Simulation summary

We ran PET-OMAD-S (machine-learned potential) on B2 ScAg in Pm-3m (+3% uniaxial strain along [001]) (remark: without LO-TO splitting) and found that its highest Γ-point phonon frequency is 171 1/cm. When Tl$_{3}$TaO$_{4}$ in I$\bar{4}$3m, No. 217 is calculated with PBEsol (remark: without LO-TO splitting), the highest Γ-point phonon frequency is 798 1/cm. We ran PET-MAD-S 1.6 (machine-learned potential) on MgCNi3 in Pm-3m (-1% biaxial strain in the (001) plane) (remark: without LO-TO splitting) and found that its highest Γ-point phonon frequency is 639 1/cm. We ran PBEsol on hexagonal LaCl$_{3}$ ((0001)-plane biaxial strain: -3%) (remark: without LO-TO splitting) and found that its highest Γ-point phonon frequency is 262 1/cm. As measured, unstrained LaCl3 (P63/m) has a highest zone-centre phonon of 217 cm⁻¹ (Raman scattering).